{"compound": "Cu3AgTiTe4", "space_group": "I222", "system": "-2.4% biaxial strain in the (001) plane", "method": "DFT (r2SCAN)", "lattice constant a [Å]": 5.854, "lattice constant b [Å]": 6.085, "lattice constant c [Å]": 12.32, "density [g/cm³]": 6.486, "mean distance to the nearest neighbour [Å]": 2.572, "shortest distance from Ti to its first shell of neighbours [Å]": 2.675}
{"compound": "C14H16Cl2N2O6", "space_group": "P-1", "system": "at 1.5 GPa", "method": "r2SCAN+D3(BJ)", "lattice constant a [Å]": 4.847, "lattice constant b [Å]": 6.802, "density [g/cm³]": 1.828, "mean distance to the nearest neighbour [Å]": 1.161, "shortest distance from H to its first shell of neighbours [Å]": 1.018, "longest distance from H to its first shell of neighbours [Å]": 1.091, "lab value": "C14H16Cl2N2O6 (P-1): a = 4.966, b = 7.477, c = 11.845 Å (single crystal, 180 K, single-crystal X-ray diffraction, on the paper's own axes)"}
{"compound": "ScCrW4", "space_group": "Cm", "system": "under an applied pressure of 6 GPa", "method": "DFT (r2SCAN)", "lattice constant a [Å]": 10.01, "lattice constant b [Å]": 3.106, "lattice constant c [Å]": 6.283, "density [g/cm³]": 14.94, "mean distance to the nearest neighbour [Å]": 2.639, "shortest distance from Sc to its first shell of neighbours [Å]": 2.740}
{"compound": "Hf2TiRu", "space_group": "P4/mmm", "system": "+1.5% biaxial strain in the (001) plane", "method": "DFT (r2SCAN)", "lattice constant a [Å]": 3.272, "lattice constant c [Å]": 6.917, "density [g/cm³]": 11.35, "mean distance to the nearest neighbour [Å]": 2.848, "shortest distance from Hf to its first shell of neighbours [Å]": 2.805, "longest distance from Hf to its first shell of neighbours [Å]": 3.272}
{"compound": "PbGe2Si5", "space_group": "Pmm2", "system": "at 4 GPa", "method": "DFT (r2SCAN)", "lattice constant a [Å]": 3.936, "lattice constant b [Å]": 3.934, "lattice constant c [Å]": 11.23, "density [g/cm³]": 4.707, "mean distance to the nearest neighbour [Å]": 2.389, "shortest distance from Ge to its first shell of neighbours [Å]": 2.373}
{"compound": "Fe5Ge", "space_group": "P-3m1", "system": "+1% (11-20) biaxial strain", "method": "DFT (PBEsol)", "lattice constant a [Å]": 3.999, "lattice constant c [Å]": 4.926, "density [g/cm³]": 8.635, "mean distance to the nearest neighbour [Å]": 2.425, "shortest distance from Fe to its first shell of neighbours [Å]": 2.418, "longest distance from Fe to its first shell of neighbours [Å]": 2.895}
{"compound": "HRhS2", "space_group": "Pmn21", "system": "+0.8% (010) biaxial strain", "method": "HSE06+D3", "lattice constant a [Å]": 3.552, "lattice constant b [Å]": 7.731, "lattice constant c [Å]": 4.628, "density [g/cm³]": 4.391, "mean distance to the nearest neighbour [Å]": 1.848, "shortest distance from Rh to its first shell of neighbours [Å]": 2.354}
{"compound": "1T-PdSe2", "method": "r2SCAN+D3(BJ)", "lattice constant a [Å]": 3.748, "lattice constant c [Å]": 4.864, "density [g/cm³]": 7.420, "mean distance to the nearest neighbour [Å]": 2.521, "shortest distance from Pd to another atom [Å]": 2.521, "lab value": "PdSe2 (distorted pyrite-type orthorhombic, Pbca): density 6.77 g/cm³"}